Simulation summary

| Crystal | Space group | System | Theory | Remark | Result | measured |
|---|---|---|---|---|---|---|
| cubic CrAcO₃ | No. 221 | - | r²SCAN+U | - | formation energy from the elements -3.2 eV/atom | - |
| Mn3CoN | Pm-3m | - | r²SCAN | - | formation energy from the elements -0.3 eV/atom | - |
| monoclinic Fe₂AuF₃ | No. 5 | - | r²SCAN+U | - | formation energy ΔEcp relative to the most competing phases 454 meV per atom | - |
| tetragonal Tl₂CoFeTe₄ | No. 121 | - | r²SCAN | - | calculated VBM–CBM gap 0.0 eV | - |
| tetragonal LaVO4 | I41/amd | - | a learned potential, Reuss's bound at 300 K, on a structure that the potential relaxed and DFT didn't | - | KR (300 K, MLIP) 115.8 GPa | LaVO4 (I41/amd): bulk modulus = 93 GPa (nanostructure, high-pressure XRD) |
| Rb2PtI2Cl4 | I4/mmm | - | r²SCAN+rVV10 | - | atomic volume 31 A^3/atom | - |
| trigonal LiV₂Br₆ | No. 149 | - | r²SCAN+U | - | atomic volume 24 A^3/atom | - |
| triclinic MoCl₂ | No. 2 | - | r²SCAN+U+rVV10 | - | largest local moment 2.77 μ_B; magnetization 0.00 T; E(lowest non-FM order) − E(FM) -35 meV per magnetic atom | - |
| monoclinic N₂S₃Cl₂ | No. 4 | - | r²SCAN+D4 | - | ρ_calc 2.05 g cm⁻³; formation energy ΔEcp relative to the most competing phases 331 meV per atom | - |
| cubic BaGd₂Se₄ | No. 227 | - | r²SCAN | - | largest local moment 6.99 μ_B; magnetization 0.00 T; E(lowest non-FM order) − E(FM) -2 meV per magnetic atom | - |
| hexagonal BaVO₃ | No. 194 | - | r²SCAN | - | largest local moment 0.37 μ_B; magnetization 0.00 T; E(lowest non-FM order) − E(FM) -20 meV per magnetic atom | - |
| CsAgFeF6 | P41 | - | r²SCAN+rVV10 | - | largest altermagnetic splitting between spin-up and spin-down bands 0.14 eV; avg. altermagnetic splitting ΔE_avg 0.023 eV; energy by which the lowest altermagnetic ordering is favored over its best non-AM competitor 13.5 meV per magnetic atom | - |
| NbGaAl2 | I-4m2 | - | r²SCAN | - | shear elastic modulus 110.4 GPa; Young's modulus E 261 GPa | - |
| CsAlAs2S5 | C2221 | - | r²SCAN+rVV10 | - | magnetic moment per atom 0.0 μ_B/atom | - |
| tetragonal Mn₄RuB₂P | No. 140 | - | r²SCAN | - | largest local moment 2.79 μ_B; magnetization 1.56 T; unsigned degree of spin polarisation at EF 23 %; E(lowest non-FM order) − E(FM) 16 meV per magnetic atom | - |
| monoclinic Ra₂FePdO₆ | No. 13 | species: O2, start: crystal | r²SCAN+U | the crystal is unstable | energy cost of O₂ loss 0.89 eV per molecule | - |